First-principles data

crystal; symmetry; system; lab value; method; remark; result
BaCu2O3; #65; -; -; DFT (PBEsol); -; "lattice parameter a 3.965 Å; unit-cell parameter b 11.52 Å; lattice parameter c 3.848 Å; ρ 5.904 g/cm3; ⟨dNN⟩ 2.022 Å"
Al3In2P3S3; #25; -; -; DFT (r2SCAN); -; "lattice parameter a 3.910 Å; unit-cell parameter b 11.90 Å; lattice parameter c 5.493 Å; ρ 3.246 g/cm3; ⟨dNN⟩ 2.336 Å"
hexagonal O3W; #191; -1% (11-20) biaxial strain; "unstrained O3W (P21/c): density = 7.16 g/cm³ (specific gravity); unstrained O3W (P6/mmm): a = 7.298, c = 3.899 Å (diffraction)"; hybrid DFT (HSE06); -; "lattice parameter a 7.321 Å; lattice parameter c 3.752 Å; ρ 6.588 g/cm3; ⟨dNN⟩ 1.885 Å; shortest center-to-vertex distance in the W coordination polyhedron 1.876 Å; distance from tungsten to the furthest atom in its first coordination sphere 1.903 Å"
Cu4MnS5; #82; -1% (001) biaxial strain; -; DFT (PBEsol); -; "lattice parameter a 8.035 Å; lattice parameter c 5.213 Å; ρ 4.632 g/cm3; ⟨dNN⟩ 2.168 Å; shortest center-to-vertex distance in the S coordination polyhedron 2.122 Å; distance from sulfur to the furthest atom in its first coordination sphere 2.264 Å"
AlInMgSe4; #82; -; -; hybrid DFT (HSE06); -; "lattice parameter a 5.941 Å; lattice parameter c 10.93 Å; ρ 4.152 g/cm3; ⟨dNN⟩ 2.450 Å"
B3In2N5; #119; -; -; DFT (r2SCAN); -; "lattice parameter a 2.853 Å; lattice parameter c 22.34 Å; ρ 6.064 g/cm3; ⟨dNN⟩ 1.776 Å; shortest center-to-vertex distance in the In coordination polyhedron 2.072 Å; distance from indium to the furthest atom in its first coordination sphere 2.108 Å"
Bi2O3; P31c; -; Bi2O3 (α (bismite), P21/c): density = 9.371 g/cm³ (X-ray); DFT (PBEsol); -; "lattice parameter a 7.681 Å; lattice parameter c 6.000 Å; ρ 10.10 g/cm3; ⟨dNN⟩ 2.158 Å; shortest center-to-vertex distance in the Bi coordination polyhedron 2.156 Å; distance from bismuth to the furthest atom in its first coordination sphere 2.450 Å"
CdMg4Se8Zn3; #5; +1.5% uniaxial strain parallel to [001]; -; hybrid DFT (HSE06); -; "lattice parameter a 8.317 Å; unit-cell parameter b 11.62 Å; lattice parameter c 8.445 Å; ρ 4.221 g/cm3; ⟨dNN⟩ 2.511 Å; shortest center-to-vertex distance in the Se coordination polyhedron 2.466 Å"
CaCuGe3Pd2Sr; #1; +1% uniaxial strain parallel to [001]; -; DFT (r2SCAN); -; "lattice parameter a 6.097 Å; unit-cell parameter b 6.104 Å; lattice parameter c 8.946 Å; ρ 6.404 g/cm3; ⟨dNN⟩ 2.638 Å; shortest center-to-vertex distance in the Cu coordination polyhedron 2.387 Å"
Rb2Se5Si2; #15; -3.6% (001) biaxial strain; -; DFT (r2SCAN); -; "lattice parameter a 15.60 Å; unit-cell parameter b 15.49 Å; lattice parameter c 9.674 Å; ρ 3.651 g/cm3; ⟨dNN⟩ 2.491 Å; shortest center-to-vertex distance in the Si coordination polyhedron 2.171 Å"
Ti2SiAsTe2; P-4m2; -; -; r²SCAN+D3(BJ); -; "lattice parameter a 3.585 Å; lattice parameter c 9.655 Å; ρ 6.074 g/cm3; ⟨dNN⟩ 2.680 Å"
AuBiCs2; #63; +1.5% (001) biaxial strain; -; hybrid DFT (HSE06); -; "lattice parameter a 12.12 Å; unit-cell parameter b 8.230 Å; lattice parameter c 7.379 Å; ρ 6.060 g/cm3; ⟨dNN⟩ 3.251 Å; shortest center-to-vertex distance in the Bi coordination polyhedron 2.749 Å"
CuFSeSr; #129; -; a = 4.063, c = 8.842 Å (diffraction); hybrid DFT (HSE06); -; "lattice parameter a 4.074 Å; lattice parameter c 8.903 Å; ρ 5.599 g/cm3; ⟨dNN⟩ 2.509 Å"
C4H4N8; #14; at p = 6 GPa; C4H4N8 (P21/c): a = 7.488, b = 5.266 Å (single crystal, 93 K, single-crystal X-ray diffraction, on the paper's own axes); r²SCAN+D3(BJ); -; "lattice parameter a 7.161 Å; unit-cell parameter b 4.920 Å; lattice parameter c 8.673 Å; ρ 2.066 g/cm3; ⟨dNN⟩ 1.182 Å; shortest center-to-vertex distance in the N coordination polyhedron 1.247 Å"
La4Rh4InGa; C2/m; -; -; DFT (r2SCAN); -; "lattice parameter a 9.763 Å; unit-cell parameter b 6.022 Å; lattice parameter c 7.735 Å; ρ 8.412 g/cm3; ⟨dNN⟩ 2.740 Å; lattice parameter β (conventional cell) 90.26 degrees"
Sr4As2ClBr; P-1; at 6 GPa; -; hybrid DFT (HSE06); -; "lattice parameter a 8.482 Å; unit-cell parameter b 8.615 Å; lattice parameter c 8.561 Å; ρ 4.591 g/cm3; ⟨dNN⟩ 2.973 Å; shortest center-to-vertex distance in the Br coordination polyhedron 3.059 Å"
Cd2Pb3Sn3S8; Pmm2; +1.5% uniaxial strain along [100]; -; DFT (r2SCAN); -; "lattice parameter a 4.147 Å; unit-cell parameter b 11.59 Å; lattice parameter c 8.169 Å; ρ 6.172 g/cm3; ⟨dNN⟩ 2.816 Å; shortest center-to-vertex distance in the Sn coordination polyhedron 2.790 Å"
ordered Co3Al2.5Ga1.5; #6; Pm ordered phase, 75% dissimilar pairs; -; DFT (r2SCAN); -; "lattice parameter a 6.807 Å; unit-cell parameter b 3.997 Å; lattice parameter c 6.926 Å; ρ 6.536 g/cm3; ⟨dNN⟩ 2.404 Å; lattice parameter β (conventional cell) 109.9 degrees"
In2GaTe2S; P4mm; at 2 GPa; -; r²SCAN+D3(BJ); -; "lattice parameter a 3.637 Å; lattice parameter c 12.20 Å; ρ 6.040 g/cm3; ⟨dNN⟩ 2.815 Å; shortest center-to-vertex distance in the Te coordination polyhedron 2.797 Å; distance from tellurium to the furthest atom in its first coordination sphere 3.055 Å"
Cl6CsMnV; #149; -; -; DFT (PBEsol); -; "lattice parameter a 6.316 Å; lattice parameter c 7.726 Å; ρ 2.809 g/cm3; ⟨dNN⟩ 2.498 Å"
Sc3Zr2Co2; C2/m; -; -; DFT (r2SCAN); -; "lattice parameter a 11.04 Å; unit-cell parameter b 3.262 Å; lattice parameter c 8.311 Å; ρ 5.286 g/cm3; ⟨dNN⟩ 2.547 Å; lattice parameter β (conventional cell) 114.0 degrees"
O4PdPtRb2; #38; +2.4% (100) biaxial strain; -; DFT (r2SCAN); -; "lattice parameter a 5.958 Å; unit-cell parameter b 4.886 Å; lattice parameter c 12.34 Å; ρ 4.960 g/cm3; ⟨dNN⟩ 2.200 Å; shortest center-to-vertex distance in the O coordination polyhedron 1.965 Å"
Fe4O5; Cmcm; -; a = 2.892, b = 9.798, c = 12.583 Å (Fe4O5-I, CaFe3O5-type orthorhombic, single crystal, 293 K, single-crystal XRD, on the paper's own axes); DFT (PBEsol); not the ground state; "lattice parameter a 2.802 Å; unit-cell parameter b 9.548 Å; lattice parameter c 12.46 Å; ρ 6.045 g/cm3; ⟨dNN⟩ 1.946 Å"
Sn2PtTe6; P-3m1; -; -; r²SCAN+rVV10; -; "lattice parameter a 4.117 Å; lattice parameter c 18.23 Å; ρ 7.436 g/cm3; ⟨dNN⟩ 2.876 Å; shortest center-to-vertex distance in the Te coordination polyhedron 2.717 Å; distance from tellurium to the furthest atom in its first coordination sphere 3.585 Å"
C4H8N2S2; C2/c; -; -; r²SCAN+rVV10; -; "lattice parameter a 12.02 Å; unit-cell parameter b 4.758 Å; lattice parameter c 10.54 Å; ρ 1.667 g/cm3; ⟨dNN⟩ 1.224 Å; lattice parameter β (conventional cell) 101.4 degrees"
Fe5Pt2Rh; #139; +1% (001) biaxial strain; -; DFT (PBEsol); -; "lattice parameter a 5.319 Å; lattice parameter c 7.227 Å; ρ 12.54 g/cm3; ⟨dNN⟩ 2.608 Å; shortest center-to-vertex distance in the Fe coordination polyhedron 2.608 Å; distance from iron to the furthest atom in its first coordination sphere 2.660 Å"
BaCaTi2O6; Pmm2; +1.2% biaxial strain in the (100) plane; -; hybrid DFT (HSE06); -; "lattice parameter a 3.852 Å; unit-cell parameter b 5.638 Å; lattice parameter c 5.699 Å; ρ 4.952 g/cm3; ⟨dNN⟩ 2.003 Å; shortest center-to-vertex distance in the Ca coordination polyhedron 2.379 Å"
HfIr2Mn; #225; -; -; DFT (r2SCAN); -; "lattice parameter a 6.332 Å; ρ 16.16 g/cm3; ⟨dNN⟩ 2.742 Å"
Ag2GeS3; #9; +3% (001) biaxial strain; unstrained Ag2GeS3 (orthorhombic, Cmc21): density = 4.82 g/cm³ (experimental); DFT (PBEsol); -; "lattice parameter a 6.902 Å; unit-cell parameter b 12.46 Å; lattice parameter c 6.500 Å; ρ 4.796 g/cm3; ⟨dNN⟩ 2.331 Å; shortest center-to-vertex distance in the Ag coordination polyhedron 2.494 Å"
C2Cu3Ni3; #155; -; -; DFT (PBEsol); -; "lattice parameter a 4.639 Å; lattice parameter c 12.97 Å; ρ 8.053 g/cm3; ⟨dNN⟩ 1.881 Å"
MnCo2InN; P4/mmm; +0.8% uniaxial strain along [001]; -; DFT (PBEsol); -; "lattice parameter a 3.829 Å; lattice parameter c 3.830 Å; ρ 8.920 g/cm3; ⟨dNN⟩ 2.073 Å; shortest center-to-vertex distance in the N coordination polyhedron 1.914 Å; distance from nitrogen to the furthest atom in its first coordination sphere 1.915 Å"
Zr3NiGe2Si2; Pmm2; at 10 GPa; -; DFT (r2SCAN); -; "lattice parameter a 3.753 Å; unit-cell parameter b 6.918 Å; lattice parameter c 4.939 Å; ρ 6.912 g/cm3; ⟨dNN⟩ 2.513 Å; shortest center-to-vertex distance in the Ni coordination polyhedron 2.361 Å"